Calculated properties

| Compound | Space group | System | Theory | Remark | Result | experiment |
|---|---|---|---|---|---|---|
| alpha-GeTe | R3m | - | PBE0@PBE | - | calculated E$_{g}$ (direct) 1.211 eV | - |
| α-Pt$_{2}$Si | - | - | DFT (LDA) | - | near-Fermi-level density of states (DOS, window half-width ≈ 0.2 eV) 0.244 states/eV per atom; avg. Fermi velocity v$_{F}$ 10.69 10⁵ m/s | - |
| CsCl-type RuTi | - | - | DFT-r2SCAN | without LO-TO splitting | highest phonon wavenumber at q = 0 (without LO–TO splitting) 228 cm⁻¹ | - |
| CaSr$_{3}$ | Pm$\bar{3}$m | - | PET-OMAD-S (machine-learned potential) | - | atomic volume 49 Å³/atom | - |
| cubic BaF2 | Fm-3m | - | GLLB-SC | - | directional harmonic mean hole mass ⟨1/m$_{h}$*⟩⁻¹ 1.530 m₀ | - |
| B3 OZn | - | at a pressure of 8 GPa | PET-MAD-S 1.6+D3(BJ) (machine-learned potential) | - | average κ$_{L}$ at 300 K 55.10 W/(m·K); average κ$_{L}$ at 300 K (isotopically pure) 63.03 W/(m·K) | OZn (wurtzite, P63mc) at ambient pressure: thermal conductivity 60 W/(m K) (300 K) |
| tetragonal PbTiO3 | P4mm | at 10 GPa | DFT (LDA) | - | calculated E$_{g}$ (direct) 1.511 eV | - |
| breithauptite (NiSb) | P63/mmc | - | LAK | - | atomic volume 18 Å³/atom | volume 17.28 Å³/atom (diffraction) |
| Al$_{3}$P$_{2}$Sb | Imm2 | - | PET-MAD-S 1.6 (machine-learned potential) | - | average κ$_{L}$ at 300 K 31.22 W/(m·K); average κ$_{L}$ at 300 K (isotopically pure) 31.57 W/(m·K) | - |
| CaCu5-type Cu$_{5}$Y | P6/mmm | - | DFT-PBEsol | - | phonon contribution to the basal-plane electrical resistivity at 300 K 14.24 uOhm cm; phonon resistivity ρ$_{ph}$ parallel to c at T = 300 K 6.326 uOhm cm; electron-phonon coupling constant λ 0.246; electronic MFP λ$_{e}$ (T = 300 K) 10.09 nm | - |
| CuPt$_{3}$ | Pm$\bar{3}$m | with the lattice vectors of Au$_{3}$Cu | DFT-PBEsol | - | mean nearest-neighbor separation 2.811 Å; average distance from the Pt site to its 12 nearest neighbors 2.811 Å | - |
| B2 AuY | Pm$\bar{3}$m | - | PET-OMat-S (machine-learned potential) | - | atomic volume 23 Å³/atom | volume 22.54 Å³/atom (diffraction) |
| Cu$_{2}$GeTe$_{4}$Zn | I$\bar{4}$2m | - | DFT-PBEsol | - | bulk modulus B$_{0}$ 56 GPa | - |
| Te$_{2}$TlY | R$\bar{3}$m | - | DFT-PBEsol | doubtful: the gap is so narrow that the bands may be inverted | average electron effective mass 0.55 m₀ | - |
| NaS4I | I41/amd | - | MACE-MPA-0 (machine-learned potential) | without LO-TO splitting | highest phonon wavenumber at q = 0 (without LO–TO splitting) 600 cm⁻¹ | - |
| GeMgN$_{2}$ | R$\bar{3}$m | - | DFT-PBE | - | minimum optical phonon frequency ω$_{min}$ at the Γ point (imaginary modes negative) 207.8 cm⁻¹ | - |
| Ta2NbN3 | P-6 | - | DFT-PBEsol | - | minimum optical phonon frequency ω$_{min}$ at the Γ point (imaginary modes negative) 150.0 cm⁻¹; phonon contribution to the basal-plane electrical resistivity at 300 K 11.19 uOhm cm; phonon resistivity ρ$_{ph}$ parallel to c at T = 300 K 11.41 uOhm cm; electron-phonon coupling constant λ 0.117; electronic MFP λ$_{e}$ (T = 300 K) 31.65 nm | - |
| BN | Fmm2 | - | DFT-HSE06 | - | calculated E$_{g}$ (direct) 5.911 eV | BN (hexagonal (layered), P63/mmc): smallest direct gap 6.42 eV (film, 300 K, photocurrent excitation spectroscopy) |
| WNbMo2 | P2/m | - | DFT-PBEsol | - | average distance from the W site to its 8 nearest neighbors 2.740 Å | - |
| CaPt$_{5}$ | P6/mmm | - | DFT-PBEsol | doubtful | phonon resistivity ρ$_{ph}$ parallel to c at T = 300 K 12.17 uOhm cm | - |
| rock-salt OSr | - | -1% biaxial strain parallel to (111) | rigid-ion Morse (force field) | - | strain energy per atom 1.237 meV atom⁻¹; average in-plane stress (σ$_{xx}$ + σ$_{yy}$)/2 (tensile > 0) -1.177 GPa | - |
| hcp Y | - | +1.5% biaxial strain parallel to (11$\bar{2}$0) | PBEsol+SOC | - | near-Fermi-level density of states (DOS, window half-width ≈ 0.2 eV) 2.007 states/eV per atom; avg. Fermi velocity v$_{F}$ 2.503 10⁵ m/s | - |
| matlockite-type BrFPb | - | with the lattice vectors of PbFCl | HSE06@PBE | - | calculated band gap 3.4 eV | - |
| hcp Zr | - | at a pressure of 3 GPa | PET-OMAD-S (machine-learned potential) | - | atomic volume 22 Å³/atom | Zr (P63/mmc) at ambient pressure: volume 23.28 Å³/atom (diffraction) |
| AsIn$_{2}$P | R$\bar{3}$m | - | DFT-PBEsol | - | elastic-constant Debye temperature T$_{D}$ 267.4 K | - |
| Al$_{2}$CuNi | P4/mmm | - | DFT-PBEsol | - | bulk modulus B$_{0}$ 154 GPa | - |
| B2 CoGa | - | with the lattice vectors of CoAl | DFT (LDA) | - | near-Fermi-level density of states (DOS, window half-width ≈ 0.2 eV) 0.572 states/eV per atom; avg. Fermi velocity v$_{F}$ 2.906 10⁵ m/s; largest on-site spin moment 0.000 Bohr magnetons | - |
| Al$_{2}$CoCu | Fm$\bar{3}$m | with the lattice vectors of RhCuAl$_{2}$ | DFT-r2SCAN | doubtful | direction-averaged ω$_{p}$ 6.051 eV; (ρλ)_avg over directions 9.689 10⁻¹⁶ Ω m² | - |
| CTiW | P3m1 | - | DFT-PBEsol | - | cell parameter a 2.982 Å; c lattice constant 4.791 Å; density ρ 10.97 g cm⁻³; mean nearest-neighbor separation 2.103 Å | - |
| Zn2STe | P-4m2 | +2.4% biaxial strain in the (001) plane | DFT-PBEsol | - | bulk modulus B$_{0}$ 57 GPa | - |
| Al$_{2}$Ti$_{3}$W$_{3}$ | R32 | - | DFT-PBEsol | without LO-TO splitting | highest phonon wavenumber at q = 0 (without LO–TO splitting) 338 cm⁻¹ | - |
| zinc-blende SZn | - | -2% biaxial strain parallel to (001) | DFT-PBE | - | strain energy per atom 5.046 meV atom⁻¹; average in-plane stress (σ$_{xx}$ + σ$_{yy}$)/2 (tensile > 0) -1.873 GPa | - |